DFT results

According to DFT-LDA, Al1 In2 Sb3 in I-4m2, #119 has an average volume per atom of 31.4 Å3/atom. At the GGA-PBE level, Al4 B1 Ga1 N6 in Cm, #8 (P = 6 GPa) shows an average volume per atom of 9.8 Å3/atom. At the SevenNet-0 (machine-learned potential) level, Cu2PbSnTe4 in I-4 (+2.4% biaxial strain in the (100) plane) shows an average volume per atom of 33.8 Å3/atom. At the GGA-PBE level, Fe3 Mn2 Si3 in Ibam, #72 shows an average volume per atom of 11.6 Å3/atom. According to r²SCAN+rVV10, PtPd2NiSi4 in Pm has an average volume per atom of 14.1 Å3/atom. At the GGA-PBEsol level, CaMnBi2 in P4/nmm shows an average volume per atom of 26.0 Å3/atom. When it is measured, the volume is 28.05 Å³/atom (diffraction). According to PET-OMAD-S (machine-learned potential), In2YAlN4 in P3m1 (+2.25% biaxial strain in the (0001) plane) has an average volume per atom of 15.2 Å3/atom. At the GGA-PBEsol level, ordered Sn0.1Si0.4Ge0.5 in I-4m2, #119 shows an average volume per atom of 22.8 Å3/atom.